DFT results

At the DFT (r2SCAN) level, ordered InAs₀.₇₅P₀.₂₅ (Pmm2, no. 25) shows a r2SCAN-calculated ε_inf of 12.07.
According to r2SCAN+rVV10, Ca₂MnO₄ (Cmce, no. 64) has a heat of formation of -2.9 eV/atom.
According to DFT (r2SCAN), β-Ba₂TiO₄ has a D_calc of 5.16 g/cc, an energy above the convex hull of competing phases of -21 meV atom⁻¹ and an atomisation energy per atom of 6.16 eV/atom. Measurements on it find a density of 5.3 g/cm³ (pycnometric).
According to DFT (r2SCAN), ordered Hf₀.₅Ti₂.₅C₂ (C2/m, no. 12) has a modulus of rigidity of 115 GPa and a modulus of elasticity of 285 GPa.
According to DFT (r2SCAN), cristobalite-like BPO₄ has a modulus of rigidity of 66 GPa and a modulus of elasticity of 148 GPa.
According to DFT (r2SCAN), alpha-CsReO4 (I41/amd) has a r2SCAN-calculated ε_inf of 2.52.
According to DFT (r2SCAN), TaW (Cmmm, no. 65) has a bulk modulus of 256 GPa.
According to RPBE, the (031) surface of YPdGe (Imm2, no. 44) (remark: on the Y3PdGe2 side of (031), with the saddle 3.35 eV below the gas) has an E_a(O₂(g) dissociative adsorption, RPBE) of 0.00 eV.
At the r2SCAN+rVV10 level, the (01-12) surface of LiTaTeO6 (R3) (remark: may be polar) shows a surface energy σ of 1.6 J/m².
According to HSE06+D3, BN (P6₃/mmc, no. 194) has an atomic volume of 10 Å3/atom. When it is measured, the volume is 9.04 Å³/atom (diffraction).
At the r2SCAN0 level, Ca₂₃CuHf₄O₃₂ (Cm, no. 8) shows an atomic volume of 14 Å3/atom.
According to r2SCAN+rVV10, B at an interstitial site in MgHg₂Se₂S (Cmc2₁, no. 36) has a M_tot(host cell + one B atom) − M_tot(host cell) of 0.00 μB.